DFT results

Calculations on RbNa2F3 in #71 with PBEsol yield a mean atomic volume of 16 Å^3/atom.
With MACE-MPA-0 (machine-learned potential), we obtain for AuNiSn in P4/nmm an elastic stiffness c44 of 7.47 GPa, an isotropic Poisson ratio (VRH) of 0.421, a longitudinal wave velocity of the polycrystalline aggregate of 3.168 km/s, an aggregate shear-wave velocity VS of 1.168 km/s and a θD from elastic constants of 151.1 K.
Measurements on unstrained AlAs (zincblende, F-43m) find a density of 3.76 g/cm³. With r²SCAN, we obtain for aluminum arsenide ((110) plane strained biaxially by +0.75%) a ρ of 3.658 g/cm^3, an average nearest-neighbor distance ⟨dNN⟩ of 2.463 angstrom, a minimum first-shell coordination distance d_min of Al of 2.463 angstrom, a maximum first-shell Al–neighbour separation r_max of 2.472 angstrom and a strain perpendicular to the (110) plane of -0.418 %.
With HSE06, we obtain for HfNbTa2Ge2 in #63 (at p = 10 GPa) a mean atomic volume of 17 Å^3/atom.
When CO (P213) at ambient pressure is measured, the highest zone-centre phonon is 2139 cm⁻¹ (Raman scattering). With LDA, we obtain for α-CO in P213 (at 0.5 GPa) (remark: without LO-TO splitting) a top zone-centre optical mode of 2146 1/cm.
Calculations on Ga2At3 in #141 ((110) plane strained biaxially by +1.5%) with SCAN+rVV10 yield a mean atomic volume of 36 Å^3/atom.
With r²SCAN, we obtain for ordered MgSe0.5Te0.5 in #156 (at p = 4.5 GPa) a unit cell dimension a of 4.267 angstrom, a c-axis lattice parameter of 6.920 angstrom, a ρ of 3.885 g/cm^3, an average nearest-neighbor distance ⟨dNN⟩ of 2.558 angstrom, a minimum first-shell coordination distance d_min of Se of 2.505 angstrom and a maximum first-shell Se–neighbour separation r_max of 2.548 angstrom.
With PBEsol, we obtain for YPtNi in #74 a room-temperature resistivity of 24 μΩ-cm.
With PET-OMAD-S (machine-learned potential), we obtain for BeZnCd2S2Se2 in #6 an aggregate shear-wave velocity VS of 2.248 km/s and a θD from elastic constants of 268.2 K.
With SG4, we obtain for Sn5Si7 in Cm a density of states within about 0.4 eV of the Fermi energy of 0.149 states/eV per atom.
Calculations on Mg2Cd2SeTe3 in Fmm2 with r²SCAN yield a calculated Eg^dir of 1.901 eV.
With SevenNet-l3i5 (machine-learned potential), we obtain for NaLuSb2O6 in #146 a Hill shear modulus of 34.60 GPa, a polycrystalline Young's modulus (Hill) of 85.20 GPa, an elastic stiffness c11 of 162.5 GPa, an elastic stiffness c12 of 68.07 GPa, an elastic stiffness c13 of 22.10 GPa and an elastic stiffness c33 of 43.88 GPa.
Calculations on Sr3Si5 in #189 with HSE06 yield a calculated Eg of 0.0 eV.
With PBEsol, we obtain for KInO2 in Pna21 a me* of 0.35 mₑ.
Calculations on HfV2C2 in #166 with PET-OMAD-S (machine-learned potential) (remark: without LO-TO splitting) yield a top zone-centre optical mode of 635 1/cm.
With PET-MAD-S 1.6 (machine-learned potential), we obtain for Pb3Zn2STe4 in #8 a mean atomic volume of 35 Å^3/atom.
With r²SCAN, we obtain for K2Pb2O3 in #199 a static εr of 10.
Calculations on ZrTiNbN3 in #44 with HSE06 yield an E_f of -1.6 eV/atom.
With PBEsol, we obtain for CsSrBiBr6 in #149 a mean atomic volume of 44 Å^3/atom.
Calculations on Ta2Ti2CN in #44 with PET-OMat-S (machine-learned potential) yield a mean atomic volume of 14 Å^3/atom.
With MS0, we obtain for BaNi2Si2O7 in I4/mmm (remark: not the ground state) a total magnetic moment per atom of 0.3 Bohr magnetons per atom.
Calculations on CaAg in #63 (lattice fixed to that of YAg) with optB88-vdW yield a density of states within about 0.2 eV of the Fermi energy of 0.597 states/eV per atom and a Fermi velocity averaged over the Fermi surface of 5.117 10⁵ m/s.
Calculations on Ag2HfBr6 in P-31m with LDA yield an elastic stiffness c11 of 44.81 GPa, an elastic stiffness c12 of 31.87 GPa, an elastic stiffness c13 of 19.75 GPa, an elastic stiffness c33 of 48.41 GPa, an elastic stiffness c44 of -3.03 GPa and a max. Γ phonon freq. (computed cell) of 196.3 1/cm.
With r²SCAN+D3(BJ), we obtain for LuScO2BrCl in Pmm2 an E_f of -3.3 eV/atom.